DFT results

According to HSE06@PBE, nitratine (NaNO3) [R-3c] (+1% uniaxial strain along [11-20]) has a computed band gap E_g of 5.22 eV. According to GGA-PBE, ordered Sn0.2Ge0.1Si0.7 [Cm] (+2% biaxial strain in the (010) plane) has a strain energy E_s of 9.100 meV atom⁻¹ and a ⟨σ_∥⟩ (tension positive) of 3.080 GPa. At the r2SCAN meta-GGA level, GeAs2S2Te2 [Imm2] shows a density of 5.082 g/cm^3, a mean nearest-neighbour distance of 2.423 Å, an a-axis length of 5.427 Å, a lattice parameter b of 5.728 Å, a unit-cell edge length c of 11.39 Å and an average distance from the As site to its 6 nearest neighbors of 2.822 Å. According to HSE06@PBE, rock-salt CaO [Fm-3m] (at 3 GPa) has a computed band gap E_g of 5.61 eV. In experiments on CaO (Fm-3m) at ambient pressure, the band gap is 6.9 eV (direct, from optical data). According to DFT-LDA, TaWS3Se [P3m1] (+1% biaxial strain in the (0001) plane) has an average DOS within approximately ±0.2 eV of the Fermi level of 0.415 states/eV per atom. According to LAK, Pt2Co3Ni3 [P4mm] (on the lattice of Fe2Co3Ni3) has a total magnetic moment per atom of 1.10 μ_B/atom. At the MACE-MPA-0+D3(BJ) (machine-learned potential) level, ZrSiS [P4/nmm] (-2.4% biaxial strain in the (001) plane) shows a V/N of 15.8 Å³/atom. Measurements on unstrained ZrSiS (P4/nmm) find a volume of 16.86 Å³/atom (diffraction). At the PET-MAD-S 1.6 (machine-learned potential) level, ZnSiN2 [P-6m2] shows an elastic stiffness c11 of 283.3 GPa, an elastic stiffness c12 of 327.8 GPa, an elastic stiffness c13 of 13.83 GPa, an elastic stiffness c33 of 102.1 GPa and an elastic stiffness c44 of 5.69 GPa. According to GGA-PBEsol, Sn [Pm-3m] (started as Pm-3m) has an average DOS within approximately ±0.4 eV of the Fermi level of 0.566 states/eV per atom. According to r2SCAN meta-GGA, CsVMo2O8 [P-3m1] has a density of 3.712 g/cm^3, a mean nearest-neighbour distance of 1.906 Å, an a-axis length of 5.712 Å, a unit-cell edge length c of 7.977 Å and an average distance from the V site to its 6 nearest neighbors of 1.964 Å. Experimentally, CsVMo2O8 (P-3m1) has a = 5.662, c = 7.976 Å (diffraction). At the GGA-PBE level, cubic double perovskite Cs2NaBiI6 (+0.75% biaxial strain in the (111) plane) shows a strain energy E_s of 0.240 meV atom⁻¹ and a ⟨σ_∥⟩ (tension positive) of 0.115 GPa. According to rSCAN, Ta3BiN4O4 [Cm] has a V/N of 14.2 Å³/atom. At the GGA-PBEsol level, Cr2GaAs [P21] shows an a-axis length of 4.691 Å, a lattice parameter b of 4.700 Å, a unit-cell edge length c of 4.756 Å, a density of 7.879 g/cm^3, a mean nearest-neighbour distance of 2.382 Å and an angle β between the conventional lattice vectors a and c of 92.12 deg. According to r2SCAN meta-GGA, Au3Cd [Pm-3m] (remark: doubtful) has an average electron speed at the Fermi level of 11.71 10⁵ m/s. According to PET-OMat-S (machine-learned potential), Ta5W2C7 [R-3m] (+2% uniaxial strain along [1-100]) has a strain energy E_s of 5.585 meV atom⁻¹ and an applied uniaxial stress (σ > 0 for tension) of 7.776 GPa. At the PET-OMat-S (machine-learned potential) level, Pd2Ni2SiGe3 [Pm] (+1.5% biaxial strain in the (001) plane) shows a V/N of 15.0 Å³/atom.